Simulation summary

crystal, space group, system, method, remark, result, measured
Pt2Cu3Al3, P-62m, -, revTPSS, -, density of states within about 0.2 eV of the Fermi level 0.271 states/eV per atom, -
ordered Ga0.25Al0.75P0.75As0.25, "Pmm2, #25", -, PBEsol, -, volume 21.0 Å³/atom, -
VNi, "P4/mmm, #123", -, MS2, -, density of states within about 0.2 eV of the Fermi level 0.832 states/eV per atom; mean Fermi velocity 3.795 10⁵ m/s, -
La2Ni3Ge, "P-6m2, #187", -, r2SCAN-L, -, density of states within about 0.2 eV of the Fermi level 0.677 states/eV per atom, -
Ba2OsBiO6, "R-3, #148", -, mBEEF, not the ground state, hole mass (harmonic mean over directions) 2.188 m_e; largest spin moment on one atom 2.099 μB, -
TiPb, "Cmcm, #63", -, r2SCAN+SOC, -, density of states within about 0.2 eV of the Fermi level 0.581 states/eV per atom; mean Fermi velocity 2.050 10⁵ m/s, -
MoSbBi, I4/mmm, +0.5% biaxial strain in the (001) plane, r2SCAN+D3(BJ), -, strain normal to the (001) plane -0.652 %, -
GeSi5C6, "C222, #21", -, GFN1-xTB (tight binding), -, volume 11.4 Å³/atom, -
Ga2Al2N3Sb, Amm2, -, optB88-vdW, doubtful, density of states within about 0.2 eV of the Fermi level 0.250 states/eV per atom, -
Ag2CdPbTe4, I-42m, -, TM, -, energy of formation -0.02 eV/atom, -
FePd4Au, "Pmmm, #47", -, HSE06, -, net moment 0.72 μB/atom, -
HfFeIrIn, "F-43m, #216", "(110) biaxial strain, ε = -1.2%", PET-MAD-S 1.6 (machine-learned potential), -, "energy relative to the unstrained cell 5.601 meV/atom; mean in-plane stress, positive in tension -4.800 GPa", -
MgCd4ZnTe6, "P3m1, #156", -, PBEsol, without LO-TO splitting, top optical phonon 267 cm-1, -
LaAuZnP2, "P3m1, #156", -, HSE06, doubtful: the cell is unstable against strain in DFT, elastic constant C11 165.7 GPa; elastic constant C12 49.42 GPa; elastic constant C13 47.07 GPa; elastic constant C33 153.6 GPa; elastic constant C44 -4.43 GPa, -
ordered Cd0.5Zn0.5SnAs2, "I-4, #82", external pressure of 4.5 GPa, LDA, -, calculated band gap 0.00 eV, -
CsCl-type RuSi, Pm-3m, "-3.6% uniaxial strain along [111], other dimensions held", r2SCAN, -, mean distance to the nearest neighbour 2.432 Å; shortest distance from Si to its first shell of neighbours 2.432 Å; longest distance from Si to its first shell of neighbours 2.513 Å, -
cubic BaF2, Fm-3m, "-3% biaxial strain in the (001) plane, other dimensions held", PBEsol, -, mean distance to the nearest neighbour 2.602 Å; shortest distance from F to its first shell of neighbours 2.602 Å; longest distance from F to its first shell of neighbours 2.602 Å, -
YTiIr2, "P4/mmm, #123", -, HSE06, -, calculated band gap 0.00 eV, -
LiScRhSb, "F-43m, #216", -, PET-OMAD-S (machine-learned potential), -, bulk modulus 112 GPa, -
GaBP2, "R3m, #160", "(10-10) biaxial strain, ε = +0.5%", HSE06, -, calculated smallest direct gap 2.050 eV, -
Ag2CdGeSe4, "I-4, #82", -, r2SCAN, -, density 5.617 g/cm³; mean distance to the nearest neighbour 2.485 Å; lattice constant a 6.061 Å; lattice constant c 11.53 Å; mean distance from the Se site to its 4 nearest neighbours 2.588 Å, -
LaOBr, "P4/nmm, #129", -, r2SCAN, -, calculated band gap 4.30 eV, "band gap 5.35 eV (powder, diffuse reflectance)"
ordered Mg0.5Cd0.5Se, "Cm, #8", external pressure of 1 GPa, PBEsol, -, lowest optical phonon at the zone centre (negative if imaginary) 34.53 cm⁻¹; mean electronic relative permittivity 5.933; long-wavelength refractive index (mean over directions) 2.436, -
Ga2SiS, "I-42d, #122", -, PET-OMat-S (machine-learned potential), -, energy of formation -0.27 eV/atom, -